cubic MgZrF6 (space group Fm-3m)
functional: PBEsol
remark: without LO-TO splitting
highest zone-center phonon frequency: 646 cm⁻¹

triclinic PdPtSn2S8 (space group P-1)
functional: r²SCAN+D3(BJ)
remark: without LO-TO splitting
highest zone-center phonon frequency: 344 cm⁻¹

orthorhombic K2Li2SnTe4 (space group Fmm2)
functional: MACE-MPA-0+D3(BJ) (machine-learned potential)
remark: without LO-TO splitting
highest zone-center phonon frequency: 353 cm⁻¹

tetragonal LaGa2 (space group I4_1/amd)
functional: r2SCAN
remark: without LO-TO splitting
highest zone-center phonon frequency: 236 cm⁻¹

trigonal Cd2SnSSe2 (space group P3m1), constrained to the Cd2ZnSSe2 lattice
functional: r2SCAN
remark: without LO-TO splitting
highest zone-center phonon frequency: 305 cm⁻¹

Ag3NbS3Se (space group R3m)
functional: PET-OMat-S (machine-learned potential)
remark: without LO-TO splitting
highest zone-center phonon frequency: 380 cm⁻¹

orthorhombic TiMoCN (space group Pmm2)
functional: PBEsol
remark: without LO-TO splitting
highest zone-center phonon frequency: 669 cm⁻¹

tetragonal Ba2In2O5 (space group I-42m)
functional: PBEsol
remark: without LO-TO splitting
highest zone-center phonon frequency: 661 cm⁻¹

rhombohedral ZnAl4Sb4S (space group R3m), applied [0001]–[1-100] shear of +2.25%
functional: PET-OMat-S (machine-learned potential)
remark: without LO-TO splitting
highest zone-center phonon frequency: 421 cm⁻¹

monoclinic LiO8 (space group Cm)
functional: PBEsol
remark: doubtful: the cells may differ in a second way, such as a distortion that only some of them made, so their differences needn't come from the stated change; without LO-TO splitting
highest zone-center phonon frequency: 1511 cm⁻¹

tetragonal CrCu2Pd (space group P4/mmm)
functional: PBEsol
remark: without LO-TO splitting
highest zone-center phonon frequency: 257 cm⁻¹

La2AgAuIn2Ga4 (space group C2), -0.8% biaxial strain in the (001) plane
functional: PBEsol
remark: without LO-TO splitting
highest zone-center phonon frequency: 238 cm⁻¹

hexagonal Hf2ZnN (space group P6_3/mmc)
functional: AM05
remark: without LO-TO splitting
highest zone-center phonon frequency: 557 cm⁻¹

trigonal CaMg2Sb2 (space group P-3m1)
functional: PBEsol
remark: without LO-TO splitting
highest zone-center phonon frequency: 244 cm⁻¹

rhombohedral Co3IrGeSi3 (space group R3)
functional: PBEsol
remark: without LO-TO splitting
highest zone-center phonon frequency: 406 cm⁻¹

tetragonal Ti4NbCo (space group P4/mmm), applied [001]–[100] shear of +6.75%
functional: PBEsol
remark: without LO-TO splitting
highest zone-center phonon frequency: 302 cm⁻¹

trigonal CdZn5Se3Te3 (space group P3m1)
functional: r2SCAN
remark: without LO-TO splitting
highest zone-center phonon frequency: 233 cm⁻¹

cubic HfFeIrIn (space group F-43m), biaxial ε∥ = -1.2%, (110) plane
functional: PET-MAD-S 1.6 (machine-learned potential)
remark: without LO-TO splitting
highest zone-center phonon frequency: 225 cm⁻¹

Nb2W3Mo4 (space group P-3m1), +0.5% biaxial strain in the (0001) plane
functional: r2SCAN
remark: without LO-TO splitting
highest zone-center phonon frequency: 250 cm⁻¹

orthorhombic ordered Sn0.5Si0.125Ge0.375 (space group Pmm2)
functional: SevenNet-l3i5 (machine-learned potential)
remark: without LO-TO splitting
highest zone-center phonon frequency: 318 cm⁻¹

3R-CuAlO2
functional: r²SCAN+D4
remark: without LO-TO splitting
highest zone-center phonon frequency: 780 cm⁻¹
observed: highest zone-centre phonon = 767 cm⁻¹ (delafossite, powder, Raman spectroscopy)

famatinite Cu3SbS4 (space group I-42m), +1.6% biaxial strain in the (100) plane
functional: PET-MAD-S 1.6 (machine-learned potential)
remark: without LO-TO splitting
highest zone-center phonon frequency: 311 cm⁻¹
observed: Cu3SbS4 (I-42m): highest zone-centre phonon = 344 cm⁻¹ (film, Raman)

trigonal ordered In0.5Ga0.5Se (space group P3m1)
functional: PET-MAD-S 1.6+D3(BJ) (machine-learned potential)
remark: without LO-TO splitting
highest zone-center phonon frequency: 268 cm⁻¹

orthorhombic HfSn3O8 (space group Pmmm)
functional: r2SCAN
remark: without LO-TO splitting
highest zone-center phonon frequency: 785 cm⁻¹